* In<sub>2</sub>SeS [P3m1, trigonal], two-dimensional crystal, 4 layers: PBE+D3(BJ) (remark: doubtful) E<sub>vac</sub> − E<sub>VBM</sub> 5.48 eV
* In<sub>2</sub>GaAs<sub>3</sub> (100) [I-4m2, tetragonal], 8.4 Å film: optB88-vdW E<sub>vac</sub> − E<sub>VBM</sub> 4.98 eV
* CdZnSe<sub>2</sub> (010) [Cm, monoclinic], 10.3 Å film: DFT (PBE) E<sub>vac</sub> − E<sub>VBM</sub> 5.69 eV
* BiSbTe<sub>2</sub>Se [R3m, rhombohedral], two-dimensional crystal, 2 layers: DFT (LDA) (remark: doubtful) E<sub>vac</sub> − E<sub>VBM</sub> 5.60 eV
* BiSeCl [Pnma], (001) surface, 11.2 Å film: AM05 E<sub>vac</sub> − E<sub>VBM</sub> 5.84 eV
* hexagonal lanthanum chloride (0001) [P6<sub>3</sub>/m, hexagonal], 8.6 Å film: DFT (PBE) E<sub>vac</sub> − E<sub>VBM</sub> 7.06 eV
* alpha-quartz silica (10-10) [P3<sub>1</sub>21, trigonal], 10.0 Å film: LAK E<sub>vac</sub> − E<sub>VBM</sub> 8.18 eV; vs measured: SiO2 (amorphous): ionisation energy = 9.4 eV
* HgZnSe<sub>2</sub> (11-20) [P3m1, trigonal], 6.2 Å film: revPBE E<sub>vac</sub> − E<sub>VBM</sub> 5.57 eV
* In2SbBi, (11-20) film, about 7 Å thick ({110} on the underlying cubic axes), with P for the outermost Bi: DFT (PBE) E<sub>vac</sub> − E<sub>VBM</sub> 4.79 eV
* Ge2SSe [Pmc21], sheet, 2 layers: DFT (r2SCAN) E<sub>vac</sub> − E<sub>VBM</sub> 4.92 eV; vs measured: Ge2SSe (alloy, Pnma): ionisation energy = 5.6 eV (XPS)
* MgCdSSe (11-20) [P3m1, trigonal], 4.2 Å film: DFT (r2SCAN) E<sub>vac</sub> − E<sub>VBM</sub> 6.60 eV
* lithium metagermanate (110) [Cmc2<sub>1</sub>, orthorhombic], 14.3 Å film: DFT (PBEsol) E<sub>vac</sub> − E<sub>VBM</sub> 6.03 eV